Computed values

Compound, Space group, Case, observed, Method, Remark, Result
NaUO4, "R-3m, No. 166", +2.4% biaxial strain in the (0001) plane, -, OFR2, -, "near-Fermi-level density of states (DOS, window half-width ≈ 0.2 eV) 0.447 states/eV per atom; E(ε) − E(0) 13.49 meV/atom; average in-plane normal stress (+ tensile, − compressive) 6.601 GPa"
GdVO4, I41/amd, -2.4% uniaxial strain along [001], -, MACE-MPA-0+D3(BJ) (machine-learned potential), -, E(ε) − E(0) 6.498 meV/atom; uniaxial stress (tension positive) -6.178 GPa
ZrCo7, Fm-3m, -, -, r²SCAN+SOC, -, "near-Fermi-level density of states (DOS, window half-width ≈ 0.2 eV) 0.477 states/eV per atom; largest local magnetic moment (spin contribution) 2.012 μB; largest orbital moment magnitude on any atom 0.075 μB"
Sr2Ti2O5, "Pmmm, No. 47", -, -, optPBE-vdW, -, "near-Fermi-level density of states (DOS, window half-width ≈ 0.2 eV) 0.359 states/eV per atom"
TaMoCo4Al2, "P4/mmm, No. 123", -, -, r2SCAN, -, magnetic moment 0.62 μB per atom
Co5AgCu, "I4mm, No. 107", -, -, PET-OMat-S (machine-learned potential), -, bulk modulus B 156 GPa
NbPt3S3Se5, "P3m1, No. 156", -, -, r2SCAN, -, theoretical energy band gap 0.00 eV
Y8FeSb3Te4, "R-3m, No. 166", -, -, MACE-MPA-0 (machine-learned potential), without LO-TO splitting, ω_max(Γ) 167 cm-1
TaO2, P21/c, -, "TaO2 (P42/mnm): band gap 0.3 eV (film, spectroscopic ellipsometry)", r²SCAN+rVV10, -, theoretical energy band gap 0.30 eV
Y3In4Al2, "C2/m, No. 12", -, -, optPBE-vdW, -, atomic volume 24.1 A^3/atom
Cu6SnMoS8, F-43m, at 4 GPa, -, LC-ωPBE, -, theoretical minimum direct energy gap 6.722 eV
K2MgCoH6, "P-3m1, No. 164", at 10 GPa, -, r2SCAN, -, change in cell volume -23.49 %
ordered Cd0.8Mg0.2Se, "I-4, No. 82", -, -, HSE06, -, enthalpy of formation -0.89 eV atom⁻¹
MoCo, Pm-3m, -, -, PBEsol, not the ground state, "near-Fermi-level density of states (DOS, window half-width ≈ 0.2 eV) 1.772 states/eV per atom; average band velocity magnitude at E_F 2.976 10⁵ m/s; spin polarization around the Fermi energy -33.58 %; elastic tensor component C11 152.6 GPa; elastic tensor component C12 299.9 GPa; elastic tensor component C44 110.9 GPa"
ZrTi2Pt3Si3, P3m1, "+2% biaxial strain in the (0001) plane, other dimensions held", -, PET-OMat-S+D3(BJ) (machine-learned potential), -, "E(ε) − E(0) 16.47 meV/atom; average in-plane normal stress (+ tensile, − compressive) 7.263 GPa"
Nb3Cr5, "Cmmm, No. 65", on the lattice of V3Cr5, -, r2SCAN, -, "near-Fermi-level density of states (DOS, window half-width ≈ 0.2 eV) 0.596 states/eV per atom"
NaLiV2Se3S, "C2/m, No. 12", -, -, HSE06, -, theoretical energy band gap 0.70 eV
V4Mo3Cu, "P4/mmm, No. 123", -, -, PET-OMat-S (machine-learned potential), -, bulk modulus B 194 GPa
C2H6N10O2, "P-1, No. 2", -1% biaxial strain in the (001) plane, -, r²SCAN+D4, -, "E(ε) − E(0) 0.365 meV/atom; average in-plane normal stress (+ tensile, − compressive) -0.685 GPa"
V6GaPt, "Pm-3, No. 200", -, -, MACE-MPA-0 (machine-learned potential), -, bulk modulus B 153 GPa
Cd3Mg3S2Se4, "P3m1, No. 156", -, -, M11, -, theoretical energy band gap 6.78 eV
Li3AgSc4Se8, P-3m1, on the lattice of Li3AgLu4Se8, -, PBEsol, -, bulk modulus B 40 GPa
Lu2Te3, "R-3m, No. 166", -, -, MGGAC, -, theoretical energy band gap 1.59 eV
Mg2Cd2ZnS5, "Imm2, No. 44", -, -, PBEsol, -, lowest optical-branch frequency at the BZ center (negative for an imaginary mode) 43.78 cm-1; energy at which optical absorption first reaches 10 per micrometre 3.336 eV; reflectivity R(λ = 589 nm) 20.54 %; n at 589 nm 2.656; Im(ñ) at 589 nm 0.048; n at 193 nm 2.252